* LiNbO2 (space group P63/mmc): DD-RSH-CAM with spin-orbit coupling calculated minimum direct energy gap less the fundamental gap with the dielectric-dependent range-separated hybrid DD-RSH-CAM 0.00 eV
* Ba3InN (space group Imma): HSE06 calculated Eg 0.00 eV
* Li4Zn3In (space group P-4m2): r²SCAN, harmonic single-axis r.m.s. atomic displacement √⟨u²⟩ of Zn at T = 298 K (r2SCAN meta-GGA) 0.111 Å
* SrZn₅ (space group Pnma, orthorhombic): r2SCAN heat of formation -0.26 eV atom⁻¹
* La2ZnBi4 (space group P-4m2): r2SCAN density ρ 9.03 g cm⁻³, E_compound − E_competing phases -6 meV/atom, cohesion energy 3.40 eV atom⁻¹, electronic density of states at the Fermi level N(EF) 0.31 per eV per atom
* Cu₂TeS (space group P4̄m2, tetragonal): r²SCAN+rVV10 rigidity modulus 19 GPa, Young's modulus (Y) 52 GPa
* SmTi₄N₆ (space group Cmcm, orthorhombic): r2SCAN (remark: 4f moments left out) magnetization M 0.00 Bohr magnetons per atom
* stannite Cu2ZnGeS4 (space group I-42m): r2SCAN mean atomic volume 18.6 Å3/atom
* ZnGa₂GeN₄ (space group I4̄2m, tetragonal): HSE06 calculated min. direct gap 3.04 eV [experiment: ZnGa2GeN4 (alloy, P63mc): band gap = 3.02 eV]
* NbAl₂ (space group Pnma, orthorhombic): r2SCAN electrical resistivity due to phonon scattering at room temperature in the direction of highest conductivity (r²SCAN plus any spin-orbit coupling correction) 21.43 micro-ohm cm
* zincospiroffite (Zn₂Te₃O₈): r2SCAN magnetization M 0.00 Bohr magnetons per atom
* Sc5Te3 (space group P63/mcm): r2SCAN calculated Eg 0.00 eV
* wolframite nickel tungstate: HSE06 IR intensity of the strongest mode (HSE06) 1429 km/mol per formula unit, summed intensity of all IR-active modes per unit volume with the HSE06 hybrid functional 97.12 km/mol per Å³, fraction of the total IR intensity in the strongest line (HSE06) 23 %, HSE06 maximum zone-center phonon frequency without the non-analytical term correction 915 cm^-1 [experiment: highest zone-centre phonon = 890 cm⁻¹ (wolframite, monoclinic P2/c, powder, Raman spectroscopy)]
* Zr3In (space group P4/mmm): r²SCAN+rVV10 magnetization M 0.00 Bohr magnetons per atom
* MnNi₆As (space group Fm3̄m, cubic): r2SCAN rigidity modulus 86 GPa, Young's modulus (Y) 224 GPa
* inverse trirutile Cr₂WO₆: r²SCANh maximum local magnetic moment 2.40 Bohr magnetons, magnetisation μ0M 0.00 T, lowest energy among non-FM spin configurations, referenced to FM -15 meV per magnetic atom [experiment: ordered moment = 2.1 μB (tetragonal, for Cr, neutron diffraction)]